DFT results

TiRbSe3 (P-1, no. 2) by r2SCAN+rVV10 → calculated E_g^dir 0.88 eV
Cd3Te2S (P3m1, no. 156) by HSE06 → calculated E_g^dir 0.99 eV, calculated E_g (with SOC) 0.69 eV, calculated lowest direct bandgap including spin-orbit interaction 0.69 eV
Co2IO6 (P2/m, no. 10) by HSE06 → calculated E_g^dir 1.81 eV, calculated E_g (with SOC) 1.78 eV
V2O11Se3 (P2_1/c, no. 14) by r²SCAN → calculated E_g^dir 2.22 eV
FeFrCl3 (C2/c, no. 15) by HSE06 → calculated E_g^dir 3.63 eV, calculated E_g (with SOC) 3.59 eV
CdPbLi2Br6 (R3, no. 146) by HSE06 → calculated E_g^dir 4.12 eV, calculated E_g (with SOC) 3.58 eV, calculated lowest direct bandgap including spin-orbit interaction 3.67 eV
Rb2NiF6 (rubidium hexafluoronickelate(IV)) (Fm-3m, no. 225) by HSE06 → calculated E_g^dir 4.68 eV, calculated E_g (with SOC) 4.62 eV
AgBSe2 (P-1, no. 2) by HSE06 → calculated E_g^dir 2.53 eV, calculated E_g (with SOC) 2.33 eV
NbNi2BO6 (Pnma, no. 62) by HSE06 → calculated E_g^dir 4.41 eV
hcp Xe (P63/mmc) by r2SCAN+rVV10 → calculated E_g^dir 6.83 eV, calculated E_g (with SOC) 6.40 eV; vs measured: Xe (solid): band gap 9.28 eV (ionization to conduction band bottom); Xe (solid, Fm-3m): band gap 9.28 eV (exciton absorption spectrum)
Pu3NpK3S8 (R-3m, no. 166) by HSE06 → calculated E_g^dir 2.05 eV
MgBeTe2 (I-42d) by r2SCAN+rVV10 → calculated E_g^dir 2.47 eV, calculated E_g (with SOC) 2.21 eV
C22H24Cl2N2O4 (P-1, no. 2) by r2SCAN+rVV10 → calculated E_g^dir 1.84 eV
NiCeRbS3 (Cmcm, no. 63) by r2SCAN+rVV10 → calculated E_g^dir 0.48 eV
InErTl2I6 (R3, no. 146) by HSE06 (remark: 4f levels left out) → calculated E_g^dir 3.27 eV, calculated E_g (with SOC) 3.03 eV, calculated lowest direct bandgap including spin-orbit interaction 3.11 eV
C24H32Br2N4O6 (P-1, no. 2) by HSE06 → calculated E_g^dir 4.22 eV, calculated E_g (with SOC) 4.22 eV
MnTiS3O12 (R3c, no. 161) by HSE06 → calculated E_g^dir 2.87 eV
TiP2O7 (P21/c) by r²SCAN → calculated E_g^dir 3.34 eV
Rb2Mg(SeO3)2 (R-3m) by r²SCAN → calculated E_g^dir 5.19 eV
IrRb4O5 (I4, no. 79) by HSE06 → calculated E_g^dir 2.43 eV
C8H4B2S6 (P2_1/c, no. 14) by HSE06 → calculated E_g^dir 3.05 eV, calculated E_g (with SOC) 3.04 eV
olivine cadmium orthogermanate by HSE06 → calculated E_g^dir 2.81 eV, calculated E_g (with SOC) 2.81 eV; vs measured: optical gap 3.15 eV (taken as an indirect transition, at an unstated temperature, from photoelectrolysis spectra)
LiGa(NH2)4 (P21) by HSE06 → calculated E_g^dir 4.60 eV, calculated E_g (with SOC) 4.60 eV
C2H8I2N4S2 (C2/c) by HSE06 → calculated E_g^dir 3.24 eV, calculated E_g (with SOC) 3.03 eV, calculated lowest direct bandgap including spin-orbit interaction 3.06 eV